First-principles data

Experimentally, InAs (F-43m) has a volume of 27.79 Å³/atom (diffraction). Calculations on rock-salt InAs with HISS yield a volume of 22.5 Å³/atom.
Calculations on rhombohedral Zn2AlBiO6 (#146) ((11-20) biaxial strain, ε = -1%) with PBEsol yield a lowest optical phonon at the zone centre (negative if imaginary) of 122.5 cm⁻¹.
With r2SCAN, we obtain for Ta2SiP (P4mm) (on the lattice of W2SiP) a density of states within about 0.2 eV of the Fermi level of 0.402 states/eV per atom, a mean Fermi velocity of 4.912 10⁵ m/s, a Drude plasma energy (mean over directions) of 4.783 eV, a Drude plasma energy (in the basal plane) of 5.404 eV, a Drude plasma energy (along c) of 3.197 eV and a resistivity times mean free path, ρλ (mean over directions) of 12.35 10⁻¹⁶ Ω m².
In experiments on ZrNi2Si2 (I4/mmm) at ambient pressure, the volume is 13.61 Å³/atom (diffraction). With LDA, we obtain for tetragonal ZrNi2Si2 (#139) (at p = 2.5 GPa) a volume of 12.9 Å³/atom.
With PBEsol, we obtain for NbWMoO9 (P3m1) (remark: doubtful) a volume of 14.3 Å³/atom.
With PBEsol, we obtain for Ti2VAu (P4/mmm) a lowest optical phonon at the zone centre (negative if imaginary) of 131.8 cm⁻¹, a resistivity from phonons at 300 K (in the basal plane) of 23.50 μΩ cm, a resistivity from phonons at 300 K (along c) of 34.00 μΩ cm, an electron-phonon coupling constant λ of 0.554 and an electrons' mean free path at 300 K of 3.360 nm.
Calculations on VMo2N3 (R32) with LDA yield a volume of 9.2 Å³/atom.
With N12, we obtain for rhombohedral Mg2Hg3Se3Te2 (#160) ((0001) biaxial strain, ε = +3%) a lowest optical phonon at the zone centre (negative if imaginary) of 13.33 cm⁻¹.
Calculations on monoclinic Cd6Se4TeS (#8) with Stillinger-Weber (force field) yield a lowest optical phonon at the zone centre (negative if imaginary) of 58.31 cm⁻¹.
Calculations on Ca2Al2Se5 (P-3m1) with r2SCAN+D3(BJ) yield a lowest optical phonon at the zone centre (negative if imaginary) of 38.43 cm⁻¹.
Calculations on orthorhombic InGaS3 (#36) with HSE06+D3(BJ) yield a highest zone-centre vibration of the computed cell of 406.8 cm⁻¹.
Calculations on tetragonal SrCdO2 (#123) with HSE06 yield a density of 6.411 g/cm³, a mean distance to the nearest neighbour of 2.453 Å, a lattice constant a of 3.500 Å, a lattice constant c of 4.905 Å and a mean distance from the Cd site to its 6 nearest neighbours of 2.468 Å.
With rigid-ion Morse (force field), we obtain for SrCa2MgO4 (Cmmm) a volume of 13.3 Å³/atom.
Experimentally, unstrained Ta2O5 (phase not stated) has a static permittivity of 27 (293 K). Calculations on monoclinic Ta2O5 (#12) ((100) biaxial strain, ε = +2%) with r2SCAN yield a static permittivity of 15.6.
With r2SCAN, we obtain for tetragonal Pd5InGe (#123) a density of 10.60 g/cm³, a mean distance to the nearest neighbour of 2.595 Å, a lattice constant a of 4.021 Å, a lattice constant c of 6.974 Å and a mean distance from the In site to its 12 nearest neighbours of 2.842 Å.
Calculations on InGaNSb (Pmn21) with PET-OMat-S (machine-learned potential) yield a volume of 21.9 Å³/atom.
As measured, ZrOs (Pm-3m) has a volume of 17.37 Å³/atom (diffraction). With PBEsol, we obtain for rhombohedral ZrOs (#166) a volume of 17.1 Å³/atom.
Calculations on tetragonal Nb2MoCo (#123) with PBEsol+SOC yield a density of states within about 0.2 eV of the Fermi level of 0.919 states/eV per atom, a largest spin moment on one atom of 0.888 μB and a largest orbital moment on one atom, in size of 0.063 μB.
Calculations on tetragonal ordered Zr0.25Hf0.75N (#139) with SG4 yield a density of states within about 0.2 eV of the Fermi level of 0.305 states/eV per atom.
With EAM (force field), we obtain for B2 NiAl (#221) (+3% shear deformation between [110] and [001]) (remark: without LO-TO splitting) a top optical phonon of 343 cm-1.
Calculations on orthorhombic ScPt2Ni (#65) with r2SCAN yield a volume of 14.7 Å³/atom.
Calculations on orthorhombic ordered Hg0.5Zn0.5Se (#26) with HSE06 yield a computed smallest direct gap of 0.953 eV.
With PET-OMat-S (machine-learned potential), we obtain for trigonal In2AlAsSb2 (#156) ((0001) plane strained biaxially by +2%, remaining dimensions unchanged) an energy relative to the unstrained cell of 7.908 meV/atom and a mean in-plane stress, positive in tension of 1.889 GPa.
With r2SCAN, we obtain for tetragonal Mn2As (#129) (remark: doubtful) an energy of formation of -0.31 eV/atom.